SnPbS2 in P4/mmm, No. 123; MACE-MPA-0 (machine-learned potential); average volume per atom 26 Å³/atom
Ga2NP in P3m1, -3% biaxial strain in the (0001) plane; DFT-PBEsol; average volume per atom 15 Å³/atom
wurtzite zinc telluride in P6_3mc, No. 186; MACE-MPA-0 (machine-learned potential); average volume per atom 30 Å³/atom [experiment: volume 27.59 Å³/atom (diffraction)]
Si7Ge3Sn4 in R3m, No. 160, at 1.5 GPa; DFT-PBEsol; average volume per atom 24 Å³/atom
Zr8Mo4CN3 in P-3m1, No. 164, at 16 GPa; DFT-PBEsol; average volume per atom 14 Å³/atom
rhombohedral germanium telluride, -0.8% biaxial strain in the (0001) plane; DFT-PBEsol; average volume per atom 26 Å³/atom [experiment: unstrained GeTe (Fm-3m): volume 27.27 Å³/atom (diffraction)]
Hg2SSe in P-4m2, No. 115, +0.5% biaxial strain in the (001) plane; Stillinger-Weber (force field); average volume per atom 27 Å³/atom
Si2GeSn in Pmma, No. 51, +1.6% uniaxial strain along [100]; GFN1-xTB (tight binding); average volume per atom 25 Å³/atom
antiperovskite Co3SnC, no spin; SCAN; average volume per atom 11 Å³/atom
La2AuAgAl6 in P4mm, No. 99, +1% uniaxial strain along [010]; DFT-PBEsol; average volume per atom 21 Å³/atom
Cs2Pb2F3I3 in Pmm2; DFT-PBE; average volume per atom 42 Å³/atom
As3Sb in Pm, -1.6% uniaxial strain along [001]; PBEsol+D3(BJ); average volume per atom 22 Å³/atom